Simulation summary

LC-ωPBE predicts that AgP₂ (silver diphosphide) (#14) has a calculated bandgap of 5.67 eV.

r2SCAN gives KHSe (#160) a calculated bandgap of 3.27 eV.

r2SCAN predicts that Zn₂IrY₃ (#123) has a calculated bandgap of 0.00 eV.

In experiments on MgO (phase not stated), the band gap is 7.8 eV (bulk value, approximate). rVV10 gives MgO (magnesium monoxide) (#160) a calculated bandgap of 3.52 eV.

vdW-DF-cx+U+SOC gives PtIrPr (#74) a calculated bandgap of 0.00 eV.

HISS predicts that In₆P₃As₂Sb (#115) has a calculated bandgap of 0.88 eV.

HSE06 predicts that AlTaZrC (#8) has a calculated bandgap of 0.00 eV.

mBEEF predicts that In₃Ni₂ (#164) (under uniaxial strain of +1.6% in the [112̄0] direction, other dimensions fixed) has a calculated bandgap of 0.00 eV.

HSE06 predicts that Pb₂SiGe₃ (#8) has a calculated bandgap of 0.00 eV.

DD-r2SCANH gives BSe (boron monoselenide) (#166) (+1.6% isotropic strain within the (0001) plane) a calculated bandgap of 2.69 eV.

PBEsol gives Au₄Ta (#139) (remark: doubtful: it relaxed to a cell whose proportions differ from the given one's by over 8%) a calculated bandgap of 0.00 eV.

HSE06 gives VRu2 (Immm) (on the lattice of VNi2) a calculated bandgap of 0.00 eV.

r2SCAN predicts that AuScGe (#216) (-1.6% [111] uniaxial strain) has a calculated bandgap of 0.29 eV.

HSE06 predicts that MgSn₃O₄ (#38) (under +4.5% shear between [010] and [100]) has a calculated bandgap of 1.46 eV.

LDA+SOC predicts that rock-salt ZrC (Fm-3m) (+1.5% biaxial strain in the (110) plane) has a calculated bandgap of 0.00 eV.

HSE06 predicts that CeCuOS (P4/nmm) (remark: doubtful) has a calculated bandgap of 2.21 eV.

r2SCAN gives NbTaAs₄ (#8) (under uniaxial strain of +3% in the [001] direction, other dimensions fixed) a calculated bandgap of 0.00 eV.

r2SCAN gives PdRbCsCl₄ (#47) a calculated bandgap of 1.95 eV.

HLE17 gives PbC₂O₄ (lead(II) oxalate) (#15) a calculated bandgap of 3.53 eV.

OFR2 gives GaBAsSb (#25) a calculated bandgap of 0.00 eV.

PBEsol gives MoW₃ (#225) a calculated bandgap of 0.00 eV.

vdW-DF3-opt1 gives AlZnBO₄ (#82) (+0.8% isotropic strain within the (001) plane) a calculated bandgap of 3.94 eV.

HSE06 predicts that TaRh2Ga (I4/mmm) has a calculated bandgap of 0.00 eV.

HSE06 predicts that Bi₂CaBaO₄I₂ (#38) (+2% isotropic strain within the (001) plane) has a calculated bandgap of 3.76 eV.

Measurements on unstrained CaO (rock-salt, Fm-3m) find a band gap of 7.09 eV. HSE06 predicts that rock-salt CaO (Fm-3m) (-2% biaxial strain in the (111) plane) has a calculated bandgap of 5.20 eV.

HSE06 predicts that half-Heusler CoZrAs (-1.2% isotropic strain within the (001) plane) has a calculated bandgap of 1.87 eV.

HISS predicts that CuSrGe₃ (#107) has a calculated bandgap of 0.00 eV.

LDA predicts that Ga₃AsN₂ (#36) has a calculated bandgap of 1.32 eV.

Experiment gives unstrained YTaO4 (P2/c) a band gap of 5.1 eV (powder, absorption edge and luminescence excitation). r2SCAN gives M'-type yttrium orthotantalate (-1% isotropic strain within the (100) plane) a calculated bandgap of 4.57 eV.

In the lab, unstrained ScNbO4 (monoclinic wolframite-type, P2/c) shows a band gap of 4.8 eV (powder, UV-vis diffuse reflectance). HSEsol gives ScNbO₄ (scandium orthoniobate) (#36) (+2.4% biaxial strain in (001), no Poisson relaxation) a calculated bandgap of 4.35 eV.

As measured, unstrained GaSe (phase not stated) has a band gap of 2.05 eV (298 K). GLLB-SC predicts that GaSe (gallium monoselenide) (#12) (keeping the GaTe lattice) has a calculated bandgap of 1.47 eV.

HISS+SOC predicts that La₆AsP₃Se₂ (#5) has a calculated bandgap of 0.00 eV.